Simulation summary

With HSE12s, we obtain for Al3Ru6TaZr2 (Cmmm) a computed energy band gap of 0.00 eV. Calculations on Al4H4S3Se (P1) with r2SCAN yield a computed energy band gap of 2.28 eV. With PBEsol, we obtain for MgSeTe2Zn2 (P3m1) a computed energy band gap of 0.51 eV. Calculations on CaSn2O5 (C2/c) with HSE06 yield a computed energy band gap of 3.33 eV. With HSE06, we obtain for AgMg5 (R32) (in the Mg5In lattice) a computed energy band gap of 0.00 eV. Calculations on Ca2HgP2 (I4/mmm) with LAK yield a computed energy band gap of 0.48 eV. Calculations on CuGaMg4 (I422) ((100)-plane biaxial strain: +1.5%) with HSE06 yield a computed energy band gap of 0.00 eV. With BLYP, we obtain for AlCo2Ta (Fm-3m) a computed energy band gap of 0.00 eV. With r²SCANh, we obtain for O6Se2Sn (P2_1/c) ((100)-plane biaxial strain: +2.4%) a computed energy band gap of 4.76 eV. Calculations on BGaP2 (Cm) with LDA yield a computed energy band gap of 0.92 eV. Calculations on ordered K1.5Rb0.5LiBi (Pm) with HISS yield a computed energy band gap of 1.02 eV. With DD-RSH-CAM, we obtain for Al2CuLiS4 (I-4) a computed energy band gap of 4.53 eV. Calculations on Cd2Mg4Se5Te (P1) (uniaxial [001] strain of +2%) with r2SCAN yield a computed energy band gap of 2.19 eV. With HSE06, we obtain for Rb2SnTe4Zn2 (C2/m) a computed energy band gap of 1.01 eV. With HSE06, we obtain for Ni2ScZr (Amm2) a computed energy band gap of 0.00 eV. With PBE0-1/3, we obtain for alpha-SnS (Pnma) (at 4.5 GPa) a computed energy band gap of 1.79 eV. As measured, SnS (alpha-SnS, orthorhombic Pnma) at ambient pressure has a band gap of 1.05 eV.